Calculated properties

Calculations on ZnAg2Ge in Fm-3m with PW91 yield an average DOS within approximately ±0.2 eV of the Fermi level of 0.322 states/eV per atom and a mean Fermi speed of 10.05 10⁵ m/s.
With GGA-PBE, we obtain for NiAs-type SnPt an average DOS within approximately ±0.2 eV of the Fermi level of 0.392 states/eV per atom and a mean Fermi speed of 9.233 10⁵ m/s.
Calculations on the Ta-W-Co compound TaWCo₆ in P6̄m2, #187 (+0.75% equibiaxial strain in (0001)) with GGA-PBE yield an average DOS within approximately ±0.2 eV of the Fermi level of 0.912 states/eV per atom.
With GGA-PBE, we obtain for CoTi in Pm-3m (remark: doubtful: the run may have ended in a false, metastable or unconverged electronic or spin state) an average DOS within approximately ±0.2 eV of the Fermi level of 1.410 states/eV per atom, a mean Fermi speed of 3.135 10⁵ m/s and a largest on-site spin moment of 0.001 μ_B.
With GGA-PBE, we obtain for MoTaAs₃ (molybdenum tantalum arsenide) in C2/m, #12 an average DOS within approximately ±0.2 eV of the Fermi level of 0.426 states/eV per atom.
With r2SCAN+SOC, we obtain for Cu₃GaN (copper gallium nitride) in Pm3̄m, #221 (at 2.5 gigapascals) an average DOS within approximately ±0.2 eV of the Fermi level of 0.359 states/eV per atom.
Calculations on the Co-Ni-Al compound CoNiAl in P3m1, #156 (-1.5% equibiaxial strain in (101̄0)) with GGA-PBEsol yield an average DOS within approximately ±0.2 eV of the Fermi level of 1.073 states/eV per atom, a mean Fermi speed of 2.150 10⁵ m/s, a spin polarisation in the vicinity of the Fermi level of -34.27 %, a largest on-site spin moment of 0.913 μ_B and an average in-plane normal stress (+ tensile, − compressive) of -4.473 GPa.
Calculations on Ru2PtNi in P2/m (at 12 GPa) with r²SCAN yield an average DOS within approximately ±0.2 eV of the Fermi level of 1.381 states/eV per atom and a mean Fermi speed of 3.292 10⁵ m/s.
With r²SCAN, we obtain for Sr₂ZrRuO₆ (strontium zirconium ruthenium oxide) in I4/m, #87 (at 3 gigapascals) an average DOS within approximately ±0.2 eV of the Fermi level of 0.260 states/eV per atom, a spin polarisation in the vicinity of the Fermi level of -100 % and a largest on-site spin moment of 1.488 μ_B.
With GGA-PBEsol, we obtain for the Fe-Pd compound FePd in Pm3̄m, #221 (remark: not the ground state) an average DOS within approximately ±0.2 eV of the Fermi level of 1.454 states/eV per atom, a mean Fermi speed of 2.709 10⁵ m/s, a spin polarisation in the vicinity of the Fermi level of -85.58 % and a largest on-site spin moment of 3.090 μ_B. Experimentally, FePd (P4/mmm) has an ordered moment of 3.01 μB (for Fe, extrapolated from room temperature to 0 K, by neutron diffraction).
Calculations on ThSb₂ (thorium antimonide) in P4/nmm, #129 with r²SCAN yield an average DOS within approximately ±0.2 eV of the Fermi level of 0.362 states/eV per atom, a Hill shear modulus of 34.58 GPa, a Hill Young's modulus EH of 90.30 GPa, a stiffness matrix element C11 of 130.2 GPa, a stiffness matrix element C12 of 67.32 GPa and a stiffness matrix element C13 of 48.93 GPa.
With GGA-PBE, we obtain for Sr₂TiRuO₆ (strontium titanium ruthenium oxide) in I4/m, #87 ((110) plane strained biaxially by -3%, remaining dimensions unchanged) an average DOS within approximately ±0.2 eV of the Fermi level of 0.550 states/eV per atom, an E_strain of 32.72 meV per atom and an average in-plane normal stress (+ tensile, − compressive) of -15.25 GPa.